Simulation summary

With r2SCAN, we obtain for tetragonal Ga1 Mn1 Si1 [I4/mmm, #139] (biaxial ε$_{∥}$ = -1%, (001) plane) a calculated bandgap energy of 0.00 eV. Calculations on monoclinic In1 N6 Y5 [P2/m, #10] (+2.4% biaxial strain in (010), no Poisson relaxation) with DD-RSH-CAM yield a calculated bandgap energy of 1.75 eV. Calculations on monoclinic Ag2 In2 Se1 Te5 Zr2 [Pm, #6] with LDA yield a calculated bandgap energy of 0.00 eV. With HSE06, we obtain for tetragonal O4 Si1 Sr2 [I4/mmm, #139] a calculated bandgap energy of 5.86 eV. Calculations on tetragonal Fe3 Si2 W1 [P4/mmm, #123] (-0.75% [100] uniaxial strain) with HSE12 yield a calculated bandgap energy of 0.00 eV. Calculations on hexagonal As2 Ca3 P1 [P$\bar{6}$2m, #189] with HISS+SOC yield a calculated bandgap energy of 0.72 eV. With AK13, we obtain for CaSnAs2 [I-42d] a calculated bandgap energy of 1.83 eV. With HSE06, we obtain for orthorhombic Au1 Cs1 Mg1 Se2 [Cmme, #67] (lattice parameters set to CsMgAuTe$_{2}$ values) a calculated bandgap energy of 2.80 eV. Calculations on CdSnSSe [R-3m] (on the lattice of PbSnSSe) with HSE06 yield a calculated bandgap energy of 0.90 eV. Calculations on orthorhombic Ca1 Mg2 Se3 [Immm, #71] (lattice parameters set to CaMg$_{2}$S$_{3}$ values) with HSE06 yield a calculated bandgap energy of 3.21 eV. With GW (G0W0 from PBE), we obtain for CsBeAs [P-6m2] a calculated bandgap energy of 1.53 eV. With PBEsol, we obtain for trigonal Co1 Pd1 Sn2 [P$\bar{3}$m1, #164] a calculated bandgap energy of 0.00 eV. With r2SCAN, we obtain for A15 Cr$_{3}$Si (-3.6% biaxial strain in (110), no Poisson relaxation) a calculated bandgap energy of 0.00 eV. When unstrained Cr3Si (A15, Pm-3n) is measured, the band gap is 0 eV (metallic, no gap). With RS-DDH, we obtain for MoTe2 [P-6m2] (+2% biaxial strain in the (0001) plane) a calculated bandgap energy of 1.20 eV. Experimentally, MoTe2 (P63/mmc) has a band gap of 0.85 eV (ionic gate spectroscopy). With evGW0@r²SCAN, we obtain for cubic Ca1 Ge1 Sr1 [F$\bar{4}$3m, #216] a calculated bandgap energy of 1.25 eV. With HSE06, we obtain for orthorhombic Se4 Sn1 Ti1 [P222$_{1}$, #17] a calculated bandgap energy of 1.92 eV. With evGW@r²SCAN, we obtain for tetragonal Mg1 O2 Zn1 [I4$_{1}$/amd, #141] (biaxial ε$_{∥}$ = -2.25%, (001) plane) a calculated bandgap energy of 4.98 eV. Experimentally, Mg1 O2 Zn1 (alloy, P63mc) has a band gap of 4.5 eV (film). Calculations on tetragonal Ni2 P2 Zr1 [I4/mmm, #139] (biaxial ε$_{∥}$ = +1%, (100) plane) with HSE12s yield a calculated bandgap energy of 0.00 eV. With HSE06, we obtain for orthorhombic Cu1 Y1 Zn1 [Cmcm, #63] (lattice parameters set to YPdZn values) a calculated bandgap energy of 0.00 eV. With HSE06, we obtain for moganite (SiO2) [C2/c] a calculated bandgap energy of 7.77 eV. When SiO2 (phase not stated) is measured, the band gap is 9.0 eV (300 K). Calculations on LaCoCd5 [P4/mmm] with HSE06 yield a calculated bandgap energy of 0.00 eV. With BLYP, we obtain for tetragonal B1 Mn2 [I4/mcm, #140] a calculated bandgap energy of 0.00 eV. Experiment gives B1 Mn2 (phase not stated) a band gap of 0 eV (a metal, no gap). Calculations on BeCdHgZnS4 [Pm] with evGW@r²SCAN yield a calculated bandgap energy of 2.76 eV. Calculations on L11 PtAg [R-3m] with LDA (VWN) yield a calculated bandgap energy of 0.00 eV. With HSE06, we obtain for tetragonal C5 Ti4 [I4/m, #87] (lattice parameters set to Ti$_{4}$N$_{5}$ values) a calculated bandgap energy of 0.00 eV. With HISS, we obtain for cubic Co3 Pt1 Si8 [Pm$\bar{3}$m, #221] a calculated bandgap energy of 0.00 eV. Calculations on monoclinic As1 La3 P1 Se1 [C2/c, #15] with HSEsol+SOC yield a calculated bandgap energy of 0.00 eV. Calculations on scheelite-type LuVO$_{4}$ [I4$_{1}$/a, #88] (+4.5% shear, axes [100] and [001]) with r2SCAN yield a calculated bandgap energy of 2.94 eV. Experimentally, unstrained LuVO4 (I41/amd) has a band gap of 3.76 eV (optical absorption). With HISS, we obtain for tetragonal Al6 As3 P2 Sb1 [P$\bar{4}$m2, #115] a calculated bandgap energy of 1.78 eV. With HSE06, we obtain for rhombohedral Cd4 Mg1 Se2 Te3 [R3m, #160] (under 2 GPa) a calculated bandgap energy of 1.28 eV. Calculations on monoclinic Al1 Na1 Se2 [C2, #5] (+2.4% [010] uniaxial strain) with RS-DDH yield a calculated bandgap energy of 4.98 eV. Calculations on orthorhombic Cl1 Ga1 [Cmcm, #63] (-0.8% [001] uniaxial strain) with B1WC yield a calculated bandgap energy of 1.19 eV.